{"compound": "perovskite potassium magnesium fluoride", "space_group": "#221", "method": "PBEsol", "lowest optical-branch frequency at the BZ center (negative for an imaginary mode) [cm-1]": 147.5, "directionally averaged lattice thermal conductivity κL at room temperature [W/(m K)]": 6.115, "average lattice thermal conductivity of the isotopically pure crystal at room temperature [W/(m K)]": 6.164, "experimental value": "thermal conductivity = 10 W/(m K) (295 K)"}
{"compound": "antifluorite K2O", "space_group": "Fm-3m", "method": "PBEsol", "lowest optical-branch frequency at the BZ center (negative for an imaginary mode) [cm-1]": 155.6, "directionally averaged lattice thermal conductivity κL at room temperature [W/(m K)]": 3.435, "average lattice thermal conductivity of the isotopically pure crystal at room temperature [W/(m K)]": 3.446}